First-principles data

[revPBE+D3] 1T-TiTe2 (space group P-3m1): cell parameter a = 3.658 angstrom, c lattice constant = 6.269 angstrom; vs measured: a = 3.77, c = 6.49 Å (hexagonal)
[vdW-DF2] low-temperature argyrodite SnAg8Se6 (remark: it relaxed far from the starting structure): volume = 27.1 Å3/atom; vs measured: volume 22.80 Å³/atom (diffraction)
[vdW-DF3-opt2] tetragonal AgTlTe2 (space group I-4m2): cell parameter a = 3.503 angstrom, c lattice constant = 18.947 angstrom; vs measured: a = 3.92, c = 15.22 Å (298 K)
[PBEsol] rock-salt ScN (space group Fm-3m): ΔH_f = -2.07 eV atom⁻¹; vs measured: formation enthalpy -75 kcal/mol, or -1.63 eV/atom (298 K)
[PBE0] hexagonal W5B21 (space group P63/m) (remark: perhaps far from converged in the k-mesh; in the model cell's axes, which needn't be the real crystal's): C11 = 668 GPa, C12 = 110 GPa, C13 = 149 GPa, C33 = 590 GPa, C44 = 275 GPa, C66 = 279 GPa
[BEEF-vdW] Cd2Re2O7 (space group Fd-3m): local spin moment on Re = 0.53 μ_B
[r²SCAN+D3] orthorhombic VInO4: C33 = 154 GPa, C44 = 49.4 GPa, C66 = 36.4 GPa
[B3LYP] monoclinic Zn2MoO7Te (space group P21), at the r²SCAN equilibrium geometry: computed minimum direct band gap = 5.15 eV
[PBEsol, Reuss's bound at 300 K, on the crystal relaxed again in that] monoclinic CaSi2O5: K_0 = 158 GPa; vs measured: bulk modulus 178.2 GPa (titanite A2/a, isothermal, A2/a phase stable above about 0.2 GPa, K' fixed at 4, high-pressure X-ray diffraction)
[PBE] orthorhombic Ni2Si (space group Pnma): K_0 = 192 GPa; vs measured: bulk modulus 147 GPa (orthorhombic Pbnm, x-ray diffraction)
[HSE06+D3] rock-salt RbF (space group Fm-3m): volume = 21.7 Å3/atom; vs measured: volume 22.43 Å³/atom (diffraction)
[r²SCAN-L] AlSb (space group F-43m): cell parameter a = 6.177 angstrom; vs measured: a = 6.13 Å (single crystal, 300 K)
[BLYP] tetragonal ZnNd2BaO5 (space group I4/mcm): volume = 15.7 Å3/atom; vs measured: volume 14.72 Å³/atom (diffraction)
[r²SCAN+rVV10] orthorhombic ZnSiN2: E_coh = 5.05 eV atom⁻¹
[r²SCAN+D3] fluorite CdF2 (space group Fm-3m): computed minimum direct band gap = 4.33 eV; vs measured: smallest direct gap 8.7 eV
[BEEF-vdW] orthorhombic Al2Fe3Si4 (space group Cmcm): local spin moment on Fe = 0.00 μ_B
[LDA] D03 Fe3Si: cell parameter a = 5.461 angstrom; vs measured: a = 5.655 Å (BiF3 type (D03))
[PBE0] delafossite CoPdO2 (space group R-3m): cell parameter a = 2.829 angstrom, c lattice constant = 17.608 angstrom; vs measured: a = 2.831, c = 17.746 Å (delafossite 3R, hexagonal setting, powder X-ray diffraction)
[PBE0] monoclinic V4Ba3O13 (space group C2/c): ion-clamped dielectric constant = 3.12
[MACE-MPA-0 (a learned potential that was trained on PBE), at its own relaxed structure and not DFT's] CuAl2-type NiZr2: volume = 18.7 Å3/atom; vs measured: volume 18.32 Å³/atom (diffraction)
[BLYP] rock-salt VN: orientation-averaged shear modulus G = 136 GPa, orientation-averaged Young's modulus = 346 GPa, effective isotropic Poisson ratio = 0.276, C11 = 470 GPa, C12 = 151 GPa, C13 = 151 GPa; vs measured: shear modulus 159 GPa (isotropic average), Young's modulus 380 GPa (cubic, 298 K); VN (Fm-3m): Poisson's ratio 0.256 (film, VRH average of measured elastic constants), C11 533 GPa (film, line-focus acoustic microscopy), C12 135 GPa (film, line-focus acoustic microscopy)
[r²SCAN0] monoclinic Ga2BaSi2O8 (space group C2/c): ion-clamped dielectric constant = 2.54
[PBEsol] tetragonal PbTl4Te3 (space group I4/mcm): volume = 31.2 Å3/atom; vs measured: volume 31.96 Å³/atom (diffraction)
[PBE0] antimonselite (Sb2Se3), geometry from r2SCAN plus rVV10 nonlocal correlation: computed minimum direct band gap = 1.98 eV; vs measured: smallest direct gap 1.22 eV